Calculated properties

compound  space group  system  expt.  functional  calculated direct band gap [eV]
SrSc₂TiO₆  #164  -  -  HSE06  3.506
Sr2InTaO6  Fm-3m  on the lattice of Sr2FeTaO6  unstrained Sr2InTaO6 (P21/c): band gap = 3.84 eV (powder, diffuse reflectance)  GW (G0W0 from r2SCAN)  6.691
PtS₂  #227  -  -  HSE06  2.216
Al4As3Bi  Amm2  on the lattice of Ga4As3Bi  -  GGA-PBEsol  0.150